Computed values

Mo2O3 (space group R-3c)
functional: Boltzmann equation in r²SCAN+rVV10
wave-like tunneling fraction of the lattice thermal conductivity at 300 K from the Boltzmann transport equation with r2SCAN: 0.47 %
average phonon linewidth-to-frequency ratio at 300 K from the Boltzmann transport equation with r2SCAN: 0.45 %

Sr4Cu2O7 (space group P21/c, no. 14)
functional: r2SCAN
heat of formation: -2.20 eV atom⁻¹

Hf2InN (space group P63/mmc)
functional: Boltzmann equation in r²SCAN
wave-like tunneling fraction of the lattice thermal conductivity at 300 K from the Boltzmann transport equation with r2SCAN: 0.55 %
average phonon linewidth-to-frequency ratio at 300 K from the Boltzmann transport equation with r2SCAN: 0.74 %

Tm5Hg2Te2 (space group Cmce, no. 64)
functional: r²SCAN+rVV10
atomic volume: 26.2 A^3/atom

IrTe6I3 (space group R-3c, no. 167)
functional: rev-vdW-DF2
net spin moment: 0.00 μ_B/atom

LiSrLaF6 (space group P3, no. 143), wavelength: 193, thickness: 1000, diameter: 30, bias: 2, gap: HSE06, bands: hse06
functional: a photodiode's simulation (drift-diffusion, with HSE06's gap and carriers and r²SCAN's spectrum)
remark: for evenly absorbed light, since the calculation absorbs none
photodiode f_3dB: 0.65 GHz
photodiode saturation current density: 566.7 A/cm²

MgHgTe2 (space group I-42d, no. 122)
functional: HSE06
computed direct gap E_g^dir: 1.56 eV
computed energy gap including spin-orbit interaction: 1.27 eV

YGaTeO6 (space group P-31c)
functional: r2SCAN
largest eigenvalue of κ_lat (r2SCAN, phonon BTE, T = 300 K): 11.61 W/m·K
κ_L(isotopically pure)/κ_L(natural) − 1 (r2SCAN, 300 K): 0.79 %

(001)-oriented Dy2CO surface (space group C2/c, no. 15)
functional: r2SCAN
surface energy per unit area: 1.10 J m-2

ScB3O6 (space group Ibam, no. 72)
functional: r2SCAN
net spin moment: 0.00 μ_B/atom

zirconium silicon selenide (ZrSiSe) (space group P4/nmm, no. 129)
functional: r2SCAN
ρ: 5.84 g/cc
signed distance to the hull of all other phases (positive above): -87 meV per atom
cohesive energy per atom: 5.50 eV atom⁻¹
DOS at the Fermi level: 0.08 per eV per atom
observed: density 5.98 g/cm³ (tetragonal, X-ray density)

fcc aluminium
functional: r²SCAN, at 300 K with vibrations
r2SCAN volume at 300 K including vibrational effects: 16.21 A^3/atom
observed: volume 16.60 Å³/atom (diffraction)